We ran WC on Rb<sub>2</sub>AuBr [Cmcm] (on the lattice of Rb2AuCl) (remark: without LO-TO splitting) and found that its top optical phonon is 125 cm⁻¹.
We ran DFT-PBEsol on InAl<sub>3</sub>P<sub>2</sub>Sb<sub>2</sub> [C2] and found that its mean electron mass is 0.35 electron masses.
We ran SevenNet-l3i5 (machine-learned potential) on wurtzite CdTe (+3% biaxial strain in the (11-20) plane, other dimensions held) (remark: without LO-TO splitting) and found that its top optical phonon is 118 cm⁻¹. Experimentally, unstrained CdTe (F-43m) has a highest zone-centre phonon of 141 cm⁻¹ (Raman scattering).
We ran DFT-HSE06 on Ca<sub>2</sub>Co<sub>4</sub>Si<sub>2</sub>GeSb [Amm2] and found that its density of states within about 0.4 eV of the Fermi level is 0.232 states/eV per atom and its energy of mixing from CaCo2SiGe and CaCo2SiSb in the I4mm structure is 10.03 meV/atom.